Calculated properties

According to DFT (PBEsol), PtNi2 (110) [No. 139] (thickness t = 3.7 Å) has a workfunction of 5.44 eV.
According to PBE+D3(BJ), a sheet of TiZrPTe2 [R3m] (2 layers) has a density of states N(E) averaged over approximately E_F ± 0.2 eV of 0.470 states/eV per atom.
At the DFT (r2SCAN) level, ZrO2 [P42/nmc] shows a volume per atom of 11.3 Å^3/atom. Measurements on it find a volume of 11.16 Å³/atom (diffraction).
According to DFT (r2SCAN), Mg2CdZn3O6 (10-10) [No. 157] (thickness t = 5.0 Å) has a surface energy per unit area of 1.33 J m-2.
According to r2SCAN+rVV10, F on the O site (next to 3 V) in WVO4 [No. 187] (1 of 16 replaced) has a density of states N(E) averaged over approximately E_F ± 0.4 eV of 0.181 states/eV per atom, a spin polarization around the Fermi energy of -46.23 %, a total magnetization of the cell of 2.228 μ_B and a largest atomic spin magnetic moment of 0.806 μ_B.
According to DFT-LDA, HfTi2N3 [P-3m1] (remark: doubtful: the k-mesh, or the interpolation on it, may be too coarse) has a density of states N(E) averaged over approximately E_F ± 0.4 eV of 0.374 states/eV per atom.
At the DFT (PBEsol) level, Mg2SnSiN4 [I-4] shows a ΔE_f of -0.82 eV/atom.
According to revTPSS, In2Ga6P6SbAs [P1] has a ΔE_f of -0.25 eV/atom.
At the DFT (PBEsol) level, a (010)-oriented surface of alumotantite (aluminum orthotantalate) (thickness t = 16.9 Å) shows an average distance from each atom to its closest neighbor of 1.856 angstrom, a film thickness t from the outermost nuclear positions of 15.72 angstrom and a minimum interatomic distance of 1.771 angstrom.
According to DFT (r2SCAN), Sc2TaNbO8 (001) [No. 71] (thickness t = 10.3 Å) has an E_vac − E_CBM of 4.86 eV.
At the r2SCAN+D3(BJ) level, beta-bismuth(I) iodide shows a unit-cell parameter a of 14.84 angstrom, a lattice parameter b of 4.373 angstrom, a c-axis length of 10.62 angstrom and a β (conventional cell) of 108.4 degrees. When it is measured, a = 14.251, b = 4.43, c = 19.976 Å (single crystal, 300 K, single-crystal X-ray diffraction, on the paper's own axes).
According to SevenNet-l3i5 (machine-learned potential), Ge2N2O (010) [No. 36] (thickness t = 5.8 Å) has a surface energy per unit area of 1.58 J m-2.
At the DFT (r2SCAN) level, a neutral native Al interstitial in PdNiAl3 [No. 156] (supercell size: 30 atoms) shows a density of states N(E) averaged over approximately E_F ± 0.4 eV of 0.215 states/eV per atom.
At the DFT (PBEsol) level, VNbO5 [No. 10] shows a volume per atom of 15.6 Å^3/atom.
At the PET-OMat-S (machine-learned potential) level, cubic cadmium(II) selenide [No. 216] shows a longitudinal acoustic velocity (polycrystalline average) of 3.506 km s⁻¹, an aggregate shear-wave velocity V_S of 1.712 km s⁻¹ and an elastic Debye temperature θ_D of 184.4 K. Measurements on CdSe (P63mc) find a longitudinal speed of sound of 3.63 km/s, a transverse speed of sound of 1.54 km/s (single crystal, 300 K, piezoelectrically active shear mode) and a Debye temperature of 180 K.
According to DFT (PBE), Zr (zirconium) [No. 63] (ε_biaxial = -1.5%, strain plane (10-10)) has a density of states N(E) averaged over approximately E_F ± 0.4 eV of 1.114 states/eV per atom.